Calculated properties

tantalum monoboride (Cmcm); PBEsol (remark: not checked against measurements); EPC constant λ 0.236; transport electron-phonon coupling constant λtr along a 0.230; transport electron-phonon coupling constant λtr along b 0.237; λtr,c 0.230; Allen-Dynes logarithmic average phonon frequency 29.3 meV
Pt2CuIn (P4/mmm); RPBE (remark: not checked against measurements); EPC constant λ 0.168; transport electron-phonon coupling constant λtr along a 0.178; λtr,c 0.188; Allen-Dynes logarithmic average phonon frequency 10.1 meV
SrPt3Al2 (P6/mmm); PBEsol (remark: not checked against measurements; the lattice has imaginary phonons at 295 K in one or more functionals); EPC constant λ 0.281; transport electron-phonon coupling constant λtr along a 0.277; λtr,c 0.350; Allen-Dynes logarithmic average phonon frequency 11.4 meV
B2 RhZn; r2SCAN + spin-orbit coupling (remark: not checked against measurements); EPC constant λ 0.231; λtr 0.242; Allen-Dynes logarithmic average phonon frequency 13.9 meV
B19 WIr (Pmma); r2SCAN (remark: not checked against measurements); EPC constant λ 0.507; transport electron-phonon coupling constant λtr along a 0.520; transport electron-phonon coupling constant λtr along b 0.552; λtr,c 0.410; Allen-Dynes logarithmic average phonon frequency 16.8 meV
rock salt yttrium monosulphide; PBEsol (remark: not checked against measurements); EPC constant λ 0.591; λtr 0.808; Allen-Dynes logarithmic average phonon frequency 16.0 meV
CaPd2P2 (I4/mmm); r2SCAN (remark: not checked against measurements); EPC constant λ 0.478; transport electron-phonon coupling constant λtr along a 0.613; λtr,c 0.407; Allen-Dynes logarithmic average phonon frequency 14.5 meV; vs measured: electron–phonon coupling constant 0.46 (single crystal, by McMillan's formula)
CaCu5-type SrCu5 (P6/mmm); PBEsol (remark: not checked against measurements); EPC constant λ 0.306; transport electron-phonon coupling constant λtr along a 0.280; λtr,c 0.346; Allen-Dynes logarithmic average phonon frequency 13.9 meV
Pt2Al3 (P-3m1); r2SCAN + spin-orbit coupling (remark: not checked against measurements); EPC constant λ 0.177; transport electron-phonon coupling constant λtr along a 0.177; λtr,c 0.167; Allen-Dynes logarithmic average phonon frequency 20.5 meV
epsilon-dititanium nitride (P4_2/mnm); r2SCAN (remark: not checked against measurements); EPC constant λ 0.363; transport electron-phonon coupling constant λtr along a 0.391; λtr,c 0.371; Allen-Dynes logarithmic average phonon frequency 33.5 meV
half-Heusler MgPdSb; r2SCAN + spin-orbit coupling (remark: not checked against measurements); EPC constant λ 0.362; λtr 0.357; Allen-Dynes logarithmic average phonon frequency 13.3 meV
PdIn (Pm-3m); r2SCAN (remark: not checked against measurements); EPC constant λ 0.486; λtr 0.616; Allen-Dynes logarithmic average phonon frequency 8.55 meV
Pt2Mo-type VNi2 (Immm); PBEsol (remark: not checked against measurements); EPC constant λ 0.367; transport electron-phonon coupling constant λtr along a 0.472; transport electron-phonon coupling constant λtr along b 0.358; λtr,c 0.412; Allen-Dynes logarithmic average phonon frequency 23.0 meV
LiPt (P-6m2); r2SCAN (remark: not checked against measurements); EPC constant λ 0.210; transport electron-phonon coupling constant λtr along a 0.210; λtr,c 0.125; Allen-Dynes logarithmic average phonon frequency 15.4 meV
hexagonal pentatitanium trisilicide; PBEsol (remark: not checked against measurements); EPC constant λ 0.237; transport electron-phonon coupling constant λtr along a 0.258; λtr,c 0.249; Allen-Dynes logarithmic average phonon frequency 24.1 meV
ReBe2 (P63/mmc); PBEsol (remark: not checked against measurements); EPC constant λ 0.447; transport electron-phonon coupling constant λtr along a 0.442; λtr,c 0.451; Allen-Dynes logarithmic average phonon frequency 25.2 meV